r²SCAN predicts that the strontium cobalt oxide Sr<sub>4</sub>CoO<sub>5</sub> (P2<sub>1</sub>/m) has a density of 5.06 g/cm³ and a cohesive energy of 5.19 eV/atom.

r²SCAN predicts that the lithium calcium iridium boride LiCaIr<sub>4</sub>B<sub>4</sub> (F222) has a volume of 14.2 Å³/atom.

r2SCAN+U predicts that Ar<sub>2</sub>LaMoF<sub>6</sub> (Fm-3m) has a density of 4.09 g/cm³ and an energy above competing phases of 78 meV/atom.

r²SCAN predicts that Na2Ba(O2)2 (I-42d) has a density of 3.57 g/cm³ and a cohesive energy of 3.71 eV/atom.

PBEsol+U+V (U and V by linear response) gives NaCuFe2S4 (Pmn21) (element: Fe) a largest moment of an atom by PBEsol+U+V of 3.56 μB.

HSEsol gives Be<sub>7</sub>Se<sub>4</sub>S<sub>3</sub> (C2) a calculated least direct gap of 3.77 eV, a density of 3.62 g/cm³ and an energy above competing phases of 10 meV/atom.

GGA-PBE predicts that FeCr2S4 (R-3m) has a density of 3.81 g/cm³, an energy above competing phases of 106 meV/atom, a cohesive energy of 4.19 eV/atom and a states at Fermi level of 0.54 per eV per atom. When FeCr2S4 (daubreelite, spinel, Fd-3m) is measured, the density is 3.81 g/cm³.

r²SCAN predicts that the Lu-Sc-Fe compound LuScFe<sub>4</sub> (F-43m) has a largest atomic moment of 2.49 μB, a magnetisation of 0.91 T, a size of the spin polarisation at Fermi level of 58 % and a lead of parallel spins over the best other order of 122 meV per magnetic atom.

HSE predicts that α-CsPbI<sub>3</sub> (Pm-3m) has a calculated least direct gap of 1.76 eV.

GGA-PBE predicts that the Tb-Mg compound TbMg<sub>5</sub> (P6/mmm) (spin polarisation off) has a volume of 24.8 Å³/atom.

r²SCAN gives Sr<sub>3</sub>V<sub>2</sub>H<sub>2</sub>O<sub>5</sub> (I4/mmm) a magnetic moment of 0.00 μB/atom.

r²SCAN gives CaMn<sub>3</sub>Ge<sub>4</sub>O<sub>12</sub> (Im-3) a density of 5.77 g/cm³, an energy above competing phases of 95 meV/atom and a cohesive energy of 5.03 eV/atom.

r2SCAN+U predicts that the potassium scandium vanadium oxide KScV<sub>3</sub>O<sub>5</sub> (P2/m) has a volume of 11.4 Å³/atom.

r2SCAN+rVV10 gives ScSn2NbO6 (P-31c) a density of 4.76 g/cm³, an energy above competing phases of 98 meV/atom and a cohesive energy of 6.04 eV/atom.

r2SCAN+rVV10 predicts that LiC<sub>6</sub>I (P3m1) has a calculated band gap of 0.11 eV.

r²SCAN gives the Th-Mg-Rh-Pb compound Th<sub>3</sub>MgRh<sub>2</sub>Pb<sub>3</sub> (P6<sub>3</sub>mc) a formation energy of -0.60 eV/atom.

r2SCAN+U gives Mn2As2O7 (C2) a volume of 12.7 Å³/atom. In the lab, Mn2As2O7 (C2/m) shows a volume of 12.57 Å³/atom (295 K, diffraction).

HSE predicts that the lithium lutetium yttrium oxide Li<sub>2</sub>LuYO<sub>4</sub> (P2<sub>1</sub>) has a calculated least direct gap of 5.71 eV, a density of 5.64 g/cm³ and an energy above competing phases of 12 meV/atom.

r2SCAN+rVV10 predicts that the silver tantalum chloride AgTaCl<sub>7</sub> (Imma) has a density of 3.67 g/cm³, an energy above competing phases of 204 meV/atom, a cohesive energy of 3.39 eV/atom and a states at Fermi level of 0.32 per eV per atom.

HSE predicts that RbCuZrS3 (Cmcm) has a calculated band gap of 1.48 eV. In the lab, it shows a band gap of 1.44 eV (diffuse reflectance).

r2SCANh predicts that the sodium thallium molybdenum fluoride NaTl<sub>2</sub>MoF<sub>6</sub> (Fm-3m) has a formation energy of -2.52 eV/atom.

HSE gives Hf<sub>2</sub>GeO<sub>6</sub> (C2/c) a calculated least direct gap of 4.98 eV.

HSE predicts that the copper manganese fluoride CuMnF<sub>4</sub> (C2/m) has a volume of 12.5 Å³/atom.

r2SCAN+U gives Ag<sub>3</sub>FeOF<sub>4</sub> (Pc) a volume of 13.3 Å³/atom.